Task: estimate the GGA-PBE result for chalcopyrite ZnGeAs2 (space group I-42d).
Answer: cell volume per atom 23.5 A^3/atom
As measured, ZnGeAs2 (I-42d) has a volume of 22.40 Å³/atom (diffraction).

Task: estimate the GFN1-xTB (tight binding) result for brookite TiO2 (space group Pbca) (+0.5% biaxial strain in the (001) plane).
Answer: calculated band gap 2.06 eV
In the lab, unstrained TiO2 (brookite, Pbca) shows a band gap of 3.2 eV.

Task: estimate the HSEsol result for Al4P2AsSb (space group Cm).
Answer: calculated minimum direct energy gap 1.496 eV

Task: estimate the GGA-PBEsol result for MgCdH$_{3}$F (space group Amm2).
Answer: cell volume per atom 11.4 A^3/atom

Task: estimate the HSE result for CdZnO2 (space group P3m1) (-1% biaxial strain in the (0001) plane).
Answer: calculated band gap 0.89 eV

Task: estimate the SevenNet-0 (machine-learned potential) result for Au$_{3}$Ag$_{2}$In$_{2}$Sn$_{2}$ (space group Imm2).
Answer: cell volume per atom 24.0 A^3/atom

Task: estimate the MACE-MPA-0 (machine-learned potential) result for Y2CrMnO6 (space group P-6m2).
Answer: stiffness matrix element C44 82.06 GPa

Q: What does PET-MAD-S 1.6 (machine-learned potential) give for Ge$_{5}$Si$_{7}$ (space group Cm)?
A: The Voigt–Reuss–Hill shear modulus is 50.91 GPa and the Hill Young's modulus E$_{H}$ is 126.0 GPa.

Q: What does GGA-PBEsol give for ordered Sn$_{0.5}$Si$_{0.5}$O$_{2}$ (space group C2)?
A: The formation energy from the elements is -2.04 eV per atom.

Task: estimate the MACE-MPA-0 (machine-learned potential) result for ordered Sn$_{0.1}$Ge$_{0.6}$Si$_{0.3}$ (space group Cm) (+2.4% uniaxial strain along [100]).
Answer: strain energy 4.491 meV atom⁻¹ and uniaxial tensile stress (negative in compression) 2.526 GPa

Task: estimate the GGA-PBE result for HgCd2S3 (space group P63mc) (on the lattice of HgMg2S3).
Answer: calculated minimum direct energy gap 0.522 eV

Q: What does PBE+D3(BJ) give for ordered TiSe$_{1.5}$Te$_{0.5}$ (space group P3m1) (-1% biaxial strain in the (0001) plane)?
A: The cell volume per atom is 22.1 A^3/atom.

Task: estimate the DFT-LDA result for Ti$_{2}$Ru$_{2}$AsP (space group P$\bar{6}$).
Answer: cell volume per atom 13.8 A^3/atom

Q: What does PBEsol+SOC give for wurtzite AlAs (space group P63mc)?
A: The calculated band gap is 1.49 eV.
When AlAs (zincblende, F-43m) is measured, the band gap is 2.15 eV (298 K).

Q: What does PET-OMat-S (machine-learned potential) give for Hf$_{6}$NiSb$_{2}$ (space group P$\bar{6}$2m) (-0.5% biaxial strain in the (0001) plane)?
A: The strain energy is 0.592 meV atom⁻¹ and the average in-plane stress (tensile positive) is -0.897 GPa.

Q: What does DFT-LDA give for W$_{4}$GaTe$_{8}$ (space group F$\bar{4}$3m) (remark: doubtful: it includes the strain energy of another functional's geometry)?
A: The formation energy from the elements is -0.06 eV per atom.

Task: estimate the PET-OMat-S (machine-learned potential) result for Au$_{3}$Sb (space group P$\bar{6}$m2).
Answer: formation energy from the elements 0.12 eV per atom

Q: What does GGA-PBEsol give for orthorhombic platinum silicide (space group Pnma) (at 12 GPa) (remark: without LO-TO splitting)?
A: The highest optical phonon frequency at Γ is 431 cm⁻¹.

Q: What does DFT-LDA give for rock-salt RbBr (space group Fm-3m)?
A: The average electron effective mass is 0.33 m₀.

Task: estimate the PET-OMAD-S (machine-learned potential) result for Ge$_{2}$SiN$_{4}$ (space group Pm) (+1% uniaxial strain along [010]).
Answer: strain energy 1.324 meV atom⁻¹ and uniaxial tensile stress (negative in compression) 3.681 GPa

Task: estimate the LDA (VWN) result for Mn$_{2}$Ge$_{2}$Se$_{3}$Te (space group Pm) (-2.4% uniaxial strain along [100]).
Answer: calculated band gap 0.00 eV

Task: estimate the SevenNet-l3i5 (machine-learned potential) result for MoAg (space group P-6m2).
Answer: bulk modulus B 173 GPa

Task: estimate the PBE+D3(BJ) result for InAlNSb (space group P3m1).
Answer: cell volume per atom 21.7 A^3/atom

Task: estimate the revPBE result for SrHfP$_{2}$ (space group R$\bar{3}$m) (at 1.5 GPa) (remark: without LO-TO splitting).
Answer: highest optical phonon frequency at Γ 325 cm⁻¹

Task: estimate the DFT-LDA result for tetragonal iron telluride.
Answer: formation energy from the elements 0.03 eV per atom

Q: What does rVV10 give for HfSiCSn (space group P3m1)?
A: The mean density of states in a window of roughly ±0.4 eV centred on E$_{F}$ is 0.522 states/eV per atom.

Q: What does SevenNet-l3i5 (machine-learned potential) give for rock-salt SnTe (space group Fm-3m) (at 1.5 GPa)?
A: The cell volume per atom is 31.8 A^3/atom.
When SnTe (Fm-3m) at ambient pressure is measured, the volume is 31.11 Å³/atom (diffraction).

Task: estimate the DFT-LDA result for Cd$_{2}$ZnSeTe$_{2}$ (space group Imm2) (+2% biaxial strain in the (100) plane).
Answer: cell volume per atom 30.0 A^3/atom

Task: estimate the GGA-PBEsol result for Cu$_{2}$NiSn (space group Amm2) (+1.2% uniaxial strain along [010]).
Answer: lattice parameter a 4.237 Å, lattice parameter b 5.498 Å, c-axis length 9.165 Å, mass per unit volume 9.472 g cm⁻³, avg. NN distance r$_{NN}$ 2.563 Å and d$_{min}$(Cu–first shell) 2.508 Å

Q: What does GGA-PBE give for CsCl-type cobalt aluminide (+4.5% uniaxial strain along [111]) (remark: without LO-TO splitting)?
A: The highest optical phonon frequency at Γ is 342 cm⁻¹.

Task: estimate the SevenNet-0 (machine-learned potential) result for AuAlBr$_{4}$ (space group R$\bar{3}$m) (remark: doubtful: it includes the strain energy of another functional's geometry).
Answer: formation energy from the elements -0.44 eV per atom

Q: What does PET-OMAD-S (machine-learned potential) give for YAlBN$_{3}$ (space group P3m1)?
A: The cell volume per atom is 11.2 A^3/atom.